{"compound": "AsClHg3S4", "space_group": "P63mc, hexagonal", "method": "DFT-PBE", "cell volume per atom [Å³/atom]": 27.5}
{"compound": "thenardite (sodium sulphate)", "space_group": "Fddd, orthorhombic", "method": "DFT (LDA)", "cell volume per atom [Å³/atom]": 11.8, "measured": "volume 12.67 Å³/atom (diffraction)"}
{"compound": "α-Zn3P2", "space_group": "P42/nmc", "method": "DFT-PBEsol", "cell volume per atom [Å³/atom]": 17.9, "measured": "volume 18.59 Å³/atom (diffraction)"}
{"compound": "B33 NiZr", "space_group": "Cmcm, orthorhombic", "method": "revPBE", "cell volume per atom [Å³/atom]": 17.1, "measured": "volume 16.65 Å³/atom (diffraction)"}
{"compound": "tetragonal palladium(II) sulfide", "method": "BEEF-vdW", "cell volume per atom [Å³/atom]": 18.1, "measured": "volume 17.08 Å³/atom (diffraction)"}
{"compound": "BGO (BGO)", "method": "DFT (LDA)", "cell volume per atom [Å³/atom]": 14.6, "measured": "volume 15.34 Å³/atom (diffraction)"}
{"compound": "columbite-type calcium metaniobate", "method": "HSE06+D3", "cell volume per atom [Å³/atom]": 12.2, "measured": "volume 12.41 Å³/atom (diffraction)"}
{"compound": "B2 RhSc", "method": "revPBE+D3", "cell volume per atom [Å³/atom]": 15.9, "measured": "volume 16.45 Å³/atom (diffraction)"}
{"compound": "tetragonal AuBr3Cs perovskite", "method": "vdW-DF-cx", "cell volume per atom [Å³/atom]": 33.1}
{"compound": "CdI2-type germanium diiodide", "method": "r²SCAN+rVV10", "cell volume per atom [Å³/atom]": 35.5, "measured": "GeI2 (P-6m2): volume 32.94 Å³/atom (diffraction)"}
{"compound": "ruthenium sesquisilicide", "space_group": "Pbcn, orthorhombic", "method": "HSEsol", "cell volume per atom [Å³/atom]": 13.3, "measured": "volume 13.45 Å³/atom (diffraction)"}
{"compound": "MAX-phase CGeV2", "method": "BEEF-vdW", "cell volume per atom [Å³/atom]": 12.0}